Cd6Cs3Rb3AsP5 (P31m)
functional: HSE
cell volume per atom: 32 Å³/atom

LaOBr (P4/nmm)
functional: rev-vdW-DF2
conduction-band effective mass: 0.78 m_e

fcc cobalt, magnetic configuration: parallel
functional: HSE
DOS within ~0.4 eV of E_F: 0.406 states/eV per atom
spin polarisation in the vicinity of the Fermi level: -57.07 %
largest local magnetic moment (spin contribution): 1.867 μ_B
experiment: Co (cubic close-packed (fcc), nanocrystalline, Fm-3m): ordered moment = 1.8 μB (film, 21.6 nm, for Co, 300 K, SQUID magnetometry)

Pd9Mn7 (I4/mmm), +2.4% biaxial strain in (110), no Poisson relaxation
functional: GGA-PBEsol
remark: not the ground state
computed energy gap: 0.0 eV

MoHfPtS6 (P3m1)
functional: SCAN
remark: doubtful: it includes the strain energy of another functional's geometry
formation enthalpy: -0.9 eV per atom

Na2InBiI6 (R3), +1% biaxial strain in the (0001) plane
functional: HSE
computed minimum vertical band gap: 2.315 eV
directionally averaged hole effective mass (harmonic mean): 0.469 m_e
strain-induced change in total energy: 0.368 meV atom⁻¹
average in-plane stress (tensile positive): 0.157 GPa

Sn3BaO4 (P-62c)
functional: HSE
conduction-band effective mass: 0.51 m_e

Bi4Sc5S (Immm)
functional: PET-MAD-S 1.6 (machine-learned potential)
B_0: 63 GPa

cadmium telluride
functional: r²SCAN
c44: 20.05 GPa
ν (Hill average): 0.344
polycrystalline longitudinal sound velocity: 3.246 km/s
aggregate shear-wave velocity V_S: 1.583 km/s
elastic Debye temperature θ_D: 161.4 K
experiment: C44 = 19.6 GPa (zinc blende), Poisson's ratio = 0.41 (zincblende), longitudinal speed of sound = 3.4 km/s (zincblende, 300 K), transverse speed of sound = 1.7 km/s (zincblende, 300 K), Debye temperature = 164 K (sphalerite, 0 K)

GaCu2AgS4 (Pmn21), lattice parameters set to AgCd2GaS4 values
functional: PBEsol+DMFT
largest persistent d-electron local moment in the paramagnet: 0.044 μ_B
maximum short-time (τ = 0) d-shell moment: 0.451 μ_B
ratio of the quasiparticle effective mass to the band mass: 1.020

PtMnLaGe2 (I-4m2)
functional: LDA
cell volume per atom: 18 Å³/atom

Al4Ga3CuCa2 (P-4m2)
functional: r²SCAN
B_0: 69 GPa

Hg3Mg3Se2Te4 (P3m1)
functional: HSE12s
computed energy gap: 0.8 eV

Ta3TiCN3 (P3m1)
functional: GGA-PBEsol
formation enthalpy: -1.1 eV per atom

UFeGa (P-62m), +1.6% uniaxial strain along [0001]
functional: MACE-MPA-0 (machine-learned potential)
strain-induced change in total energy: 1.497 meV atom⁻¹
tension-positive uniaxial stress: 1.848 GPa

ScYCTe (P63mc)
functional: PET-OMAD-S (machine-learned potential)
B_0: 95 GPa

Cu3Ti2 (I4/mmm), applied [001]–[100] shear of +1.5%
functional: r²SCAN
net magnetic moment μ: 0.3 μB/atom

titanium (P6/mmm)
functional: GFN1-xTB (tight binding)
cell volume per atom: 18 Å³/atom
experiment: Ti (P63/mmc): volume = 17.66 Å³/atom (diffraction)

CsH5P2O8 (P-1)
functional: r²SCAN
a-axis length: 6.811 Å
b: 7.789 Å
c-axis lattice parameter: 8.121 Å
mass per unit volume: 2.814 g/cc
average nearest-neighbor distance ⟨d_NN⟩: 1.323 Å
distance from hydrogen to the closest atom in its first coordination shell: 0.971 Å

ordered Cd0.75Hg0.25S0.25Se0.75 (P3m1)
functional: Stillinger-Weber (force field)
remark: without LO-TO splitting
highest-frequency Γ mode without LO–TO splitting: 341 cm-1

cubic perovskite BaMoO3 (Pm-3m)
functional: r²SCAN
DOS within ~0.2 eV of E_F: 0.381 states/eV per atom
Voigt–Reuss–Hill shear modulus: 93.74 GPa
aggregate Young's modulus Y (VRH): 242.3 GPa
c11: 320.2 GPa
c12: 131.6 GPa
c44: 93.38 GPa
experiment: shear modulus = 94 GPa (cubic perovskite)

Sr2BaS3 (C2/m)
functional: TASK
remark: doubtful
conduction-band effective mass: 0.44 m_e

C4H6N2S2Ge (Pmmn)
functional: rVV10
cell volume per atom: 13 Å³/atom

BiGa2Sr2 (Cmmm), +2% biaxial strain parallel to (001)
functional: r²SCAN
cell volume per atom: 30 Å³/atom